Calculated properties

Cd3S2Se in Imm2 by hybrid DFT (HSE06) -> computed band gap 1.85 eV
V3S4 (vanadium sulfide) in P6_3/m by DFT (r2SCAN) -> computed band gap 0.00 eV
AlN (aluminum nitride) by RPBE -> computed band gap 4.00 eV; vs observed: band gap 6.2 eV (2H, 300 K)
TiSiC2(11-20) surface in P3m1, 4.9 Å thin film by DFT (PBEsol) -> computed band gap 0.44 eV
BN in Fmm2 by revPBE -> computed band gap 3.52 eV; vs observed: BN (hexagonal, P63/mmc): band gap 5.8 eV (direct)
RuIrNiSi6 (ruthenium iridium nickel silicide) in Imm2, (100) surface plane, 3.9 Å thin film by DFT (PBEsol) -> computed band gap 0.00 eV
ordered Cd0.5Zn0.5Sn0.5Ge0.5O3 in R3 by SCAN -> computed band gap 2.04 eV
monoclinic Ga2S3(010) surface, 13.1 Å thin film by GLLB-SC -> computed band gap 3.31 eV; vs observed: bulk Ga2S3 (Cc): band gap 3.2 eV
ordered MoS1.25Te0.25Se0.5 in Pm by HSE06@PBE -> computed band gap 0.95 eV
brucite-type H2FeO2, 2D sheet, 2 monolayers by rev-vdW-DF2 -> computed band gap 0.00 eV
Ta2O5 (tantalum oxide) in Cmmm, (010) surface plane, 12.9 Å thin film by r2SCAN+rVV10 -> computed band gap 1.35 eV; vs observed: bulk Ta2O5 (phase not stated): band gap 4.0 eV
Si2N2O in Cmc2_1 by PBE+D3(BJ) -> computed band gap 4.90 eV
Li2SiO3(110) surface in Cmc2_1, 13.7 Å thin film by DFT (LDA) -> computed band gap 4.47 eV
Bi2Te3 (bismuth telluride) in R-3m, 2D sheet, 3 monolayers by r2SCAN+D3(BJ) -> computed band gap 0.65 eV; vs observed: Bi2Te3 (R-3m): band gap 0.1 eV (film, 2 layers, Scanning tunnelling spectroscopy)
Cs2SnClI5 in I4mm by r2SCANh -> computed band gap 1.02 eV
TaNbO5 (tantalum niobium oxide) in Pmc2_1 by HSE06@PBE -> computed band gap 4.64 eV